Formula  Space group  System  Theory  Atomic volume [Å^3/atom]  measured
rock-salt SrTe  Fm-3m  -  r2SCAN meta-GGA  37.8  -
Al2FeLa3O9  P4/mmm, no. 123  ε_biax = +1% in the (110) plane  SevenNet-0 (machine-learned potential)  11.6  -
cubic CaTiO3  Pm-3m  at 1.5 GPa  rigid-ion Morse (force field)  11.3  CaTiO3 (Pnma) at ambient pressure: volume 11.18 Å³/atom (298 K, diffraction)
Al2SbBr  P-6m2  -  rev-vdW-DF2  29.4  -
BaO6SnTi2  P4/mmm, no. 123  -  PBE+U  13.0  -
Lu2O3  P-3m1, no. 164  -  PW91  12.4  Lu2O3 (I213): volume 14.02 Å³/atom (diffraction)
CdHf2  I4/mmm, no. 139  -  DFT (PBE)  22.0  -
Ge2InSbSe5  P3m1, no. 156  -  DFT-LDA  23.1  -
w-InN  -  -  PBE+D3  15.7  volume 15.39 Å³/atom (diffraction)
AlInO6Zn3  R3m, no. 160  ε_biax = -0.5% in the (0001) plane  PET-OMat-S (machine-learned potential)  11.9  -
tungstenite (S2W)  P6_3/mmc, no. 194  -  optB88-vdW  18.4  volume 17.68 Å³/atom (diffraction)
Li2Se7SrTa2  I4/mmm, no. 139  -  DFT (PBE)  23.8  -
O5Sn2Zn  Cmcm, no. 63  -  SevenNet-l3i5 (machine-learned potential)  13.7  -
CuAg3O2  R-3m  -  MACE-MPA-0 (machine-learned potential)  17.2  -
α-H2LiN  -  ε_biax = -3% in the (110) plane  r2SCAN meta-GGA  7.5  unstrained H2LiN (I-4): volume 8.15 Å³/atom (diffraction)
AgBiCl6Rb2  P4/mmm, no. 123  -  DFT (PBE)  33.7  -
BrSe  Aea2, no. 41  at 8 GPa  DFT-LDA  21.2  BrSe (Aea2) at ambient pressure: volume 31.48 Å³/atom (diffraction)
Pt2Se6Ti  P-3m1, no. 164  [1-100] axis strained uniaxially by +1.2%  PBE+D3(BJ)  20.6  -
BaO3Re  Pm-3m, no. 221  ε_biax = +1.5% in the (111) plane  MACE-MPA-0 (machine-learned potential)  13.7  -
Ba5P4  Pnma, no. 62  [001] axis strained uniaxially by +0.8%  DFT (PBEsol)  31.8  unstrained Ba5P4 (Pnma): volume 32.10 Å³/atom (diffraction)
YAl2BO6  R32  -  DFT (PBEsol)  9.4  -
D022 Mn3Ga  I4/mmm  +3% uniaxial strain along [100]  PET-OMat-S (machine-learned potential)  12.5  -
MnSe  R-3m, no. 166  ε_biax = -2% in the (0001) plane  DFT (PBE)  19.2  unstrained MnSe (P63mc): volume 24.70 Å³/atom (diffraction)
CdO4Zn3  Cm, no. 8  P1-type order, 46% pairs of dissimilar atoms  SevenNet-0+D3(BJ) (machine-learned potential)  13.2  -